DFT results

HfZrO4 [Pc], (010) surface, 10.1 Å film by HSE06@PBE → calculated E_gap 5.23 eV
Tl₂O [R-3m, rhombohedral], two-dimensional (2D) nanosheet, 1 layer thick by DFT-PBEsol → calculated E_gap 0.90 eV
Zr₂BC₂ [Fmmm, orthorhombic] by DFT-PBEsol → calculated E_gap 0.00 eV
MgCdZn4O6 [P3m1] by HSE06@PBE → calculated E_gap 1.71 eV
ZnSnN₂ [Pca2₁, orthorhombic], (1 0 0) surface, 14.8 Å slab by DFT-PBE → calculated E_gap 0.00 eV
BeZnSi₂C₂S₂, two-dimensional (2D) nanosheet by PBE+D3(BJ) → calculated E_gap 0.00 eV
hexagonal WSi2 [P6222], (11-20) surface, 7.6 Å film by HSEsol → calculated E_gap 0.00 eV; vs expt.: WSi2 (hexagonal, P6222): band gap = 0.4 eV (film, thermal gap from intrinsic region above 800 K, metastable phase, sheet resistivity vs temperature)
4H-ZnS [P6₃mc, hexagonal], (11-20) surface, 9.6 Å slab by HSE06@PBE → calculated E_gap 3.59 eV; vs expt.: bulk ZnS (4H, P63mc): band gap = 3.85 eV
alpha-Hg₂MoO₄ by HSE06@PBE → calculated E_gap 2.55 eV
wurtzite SiGe, (10-10) surface, 6.8-Å-thick slab passivated with hydrogen by GLLB-SC → calculated E_gap 1.69 eV; vs expt.: Si0.5Ge0.5 (alloy, amorphous): optical gap = 1.45 eV (film, hydrogenated a-Si,Ge:H, about 50 at.% Ge, glow discharge, Tauc plot)
Cu3VSe4 [P-43m] by DFT-PBEsol → calculated E_gap 0.82 eV
CdHgSTe [R3m, rhombohedral], (11-20) surface, 8.7 Å slab by DFT-HSE06 → calculated E_gap 1.70 eV
Cs₂Pb₂Cl₃IBr₂ [Pmm2, orthorhombic] by DFT-HSE06 → calculated E_gap 2.21 eV
2H-WTe₂, two-dimensional (2D) nanosheet, 2-layer-thick film by DFT (LDA) → calculated E_gap 1.01 eV; vs expt.: WTe2 (1T' monolayer, Pmn21): band gap = 0.06 eV (monolayer, film, doped, ARPES)
TaRuNiAl [P4mm, tetragonal] by WC → calculated E_gap 0.00 eV
MgCd₄Se₂Te₃ [I-4m2, tetragonal] by DFT-r2SCAN → calculated E_gap 1.31 eV